Computed values

formula	space group	system	observed	functional	remark	result
Pb7Si	P-4m2	-	-	DFT-PBEsol	-	formation enthalpy 0.37 eV atom⁻¹
monoclinic Pd2Ni3In2	C2/m	+1.5% shear strain between [100] and [010]	-	r2SCAN+SOC	-	density of states N(E) averaged over approximately EF ± 0.2 eV 0.677 states/eV per atom
rhombohedral VCo5Al2	R-3m	-	-	DFT-PBEsol	doubtful: a reported test of magnetic order or of stability may not show what is said of it	largest local magnetic moment (spin contribution) 1.579 Bohr magnetons
rhombohedral Ni2Cu4Al	R3m	-2.4% biaxial strain in the (0001) plane	-	DFT-PBEsol	-	total magnetic moment per atom 0.04 μ_B/atom
RuO3	R-3c	-	-	DFT (LDA)	-	theoretical E_gap 0.00 eV
triclinic Al2SbAsS6Se2	P1	-	-	DFT-r2SCAN	-	mean atomic volume 26.4 Å^3/atom
monoclinic TaRuCu3Pt	Cc	-	-	DFT-HSE06	-	theoretical E_gap 0.00 eV
monoclinic TeO2	C2/c	+1.5% shear strain between [100] and [010]	unstrained TeO2 (α, P41212): optical gap = 3.75 eV	DD-r2SCANH	-	theoretical E_gap 4.71 eV
C6H8Cl4Hg2N2	P-1	-	-	HSE06+D3(BJ)	-	electron band mass 1.81 m₀
trirutile Ta2VO6	-	-1% biaxial strain in the (100) plane	unstrained Ta2VO6 (P42/mnm): volume = 11.05 Å³/atom (diffraction)	MACE-MPA-0 (machine-learned potential)	not the ground state	mean atomic volume 11.9 Å^3/atom
tetragonal SnGeSe	P4/nmm	-	-	DFT-r2SCAN	-	mean atomic volume 23.9 Å^3/atom
rhombohedral Ti2Se3	R-3m	-	-	r2SCAN+rVV10+SOC	-	density of states N(E) averaged over approximately EF ± 0.2 eV 0.816 states/eV per atom